Calculated properties

| compound | space group | system | method | result | experiment |
|---|---|---|---|---|---|
| Pt4ZnGa4Si3 | R3m | (0001) surface | DFT-r2SCAN | γ<sub>surf</sub> 0.98 J m⁻² | - |
| intermetallic YHfPd<sub>6</sub> | R-3m, #166 | (02-21) surface | DFT-r2SCAN | work function Φ 4.10 eV | - |
| C1b MnRhSb | - | - | DFT-r2SCAN | E<sub>form</sub> -0.46 eV atom⁻¹ | - |
| cobalt rhodium germanide (CoRhGe<sub>2</sub>) | P2<sub>1</sub>/c, #14 | - | DFT-r2SCAN | net magnetic moment μ 0.00 μB per atom | - |
| intermetallic Li<sub>4</sub>CaZn | P-6m2, #187 | (10-10) surface | RPBE | RPBE ΔE<sub>ads</sub>(*N) -1.09 eV | - |
| gamma-germanium nitride | Fd-3m, #227 | - | DFT-r2SCAN | electronic contribution to the dielectric constant from r2SCAN 6.36 | - |
| barium zirconium nitride (BaZr<sub>4</sub>N<sub>6</sub>) | Cmcm, #63 | - | DFT-r2SCAN | net magnetic moment μ 0.00 μB per atom | - |
| Hg<sub>3</sub>S<sub>2</sub>F<sub>2</sub> | I2<sub>1</sub>3, #199 | - | DFT-r2SCAN | volume per atom 19.6 Å3/atom | volume 19.26 Å³/atom (diffraction) |
| NaLa2Ti6Bi10 | Fmmm | - | r²SCAN+rVV10 | D<sub>calc</sub> 8.70 g/cm3; cohesive energy (E<sub>coh</sub>) 3.88 eV atom⁻¹; N(E<sub>F</sub>) 0.614 per eV per atom | - |
| lithium protactinium selenide (Li<sub>3</sub>PaSe<sub>4</sub>) | P2/c, #13 | - | DFT-r2SCAN | calculated energy gap 1.58 eV | - |
| Zn<sub>2</sub>ScTi<sub>2</sub>TaO<sub>10</sub> | P2<sub>1</sub>/c, #14 | - | DFT-r2SCAN | volume per atom 12.1 Å3/atom | - |
| Ca<sub>6</sub>In<sub>2</sub>NF | Fm-3m, #225 | - | DFT-r2SCAN | D<sub>calc</sub> 3.46 g/cm3; formation energy ΔE<sub>cp</sub> relative to the most competing phases -6 meV per atom; cohesive energy (E<sub>coh</sub>) 3.52 eV atom⁻¹; N(E<sub>F</sub>) 0.64 per eV per atom | - |
| Tl3ReO5 | P21 | - | DFT-r2SCAN | static relative permittivity ε<sub>r</sub> screening a point charge 11.0 | - |
| samarium pyrogermanate pyrochlore | - | ion: Cu, by: interstitial, directions: 1 | r²SCAN (on a learned potential's structures, which DFT didn't relax again where its forces were small, with any size correction from that potential's own relaxations) | diffusion barrier of interstitial copper along the most favourable path 1.72 eV | - |
| cadmium zinc oxide (CdZn<sub>2</sub>O<sub>3</sub>) | Cmc2<sub>1</sub>, #36 | (100) surface | DFT-r2SCAN | γ<sub>surf</sub> 1.07 J m⁻² | - |
| CuGe<sub>10</sub>MoTe<sub>8</sub>Se<sub>4</sub> | P3m1, #156 | - | r²SCAN+rVV10 | volume per atom 25.3 Å3/atom | - |
| intermetallic Fe<sub>6</sub>Co<sub>3</sub>Pd | P4/mmm, #123 | (001) surface | DFT-r2SCAN | γ<sub>surf</sub> 1.98 J m⁻² | - |
| scandium titanium nitride (Sc<sub>5</sub>Ti<sub>4</sub>N<sub>7</sub>) | C2/m, #12 | - | DFT-r2SCAN | volume per atom 11.9 Å3/atom | - |
| sodium tantalum carbide (Na<sub>2</sub>Ta<sub>6</sub>C<sub>7</sub>) | R-3m, #166 | He interstitial defect (He<sub>i</sub>) | DFT-r2SCAN | net spin moment change of the simulation cell after inserting one helium atom 0.00 μB | - |
| rubidium niobium selenide (RbNbSe<sub>2</sub>) | P6<sub>3</sub>/mmc, #194 | - | r²SCAN+rVV10 | calculated minimum direct band gap 1.20 eV | - |
| B4C | Cm | - | DFT-r2SCAN | volume per atom 7.2 Å3/atom | - |
| titanium aluminum boride (Ti<sub>8</sub>AlB<sub>18</sub>) | P6/mmm, #191 | - | DFT-r2SCAN | volume per atom 8.5 Å3/atom | - |
| magnesium oxide | P3m1, #156 | - | DFT-r2SCAN | net magnetic moment μ 0.00 μB per atom | - |
| orthorhombic PbSm2ZrO7 | Imma, #74 | - | DFT-r2SCAN | volume per atom 14.0 Å3/atom | - |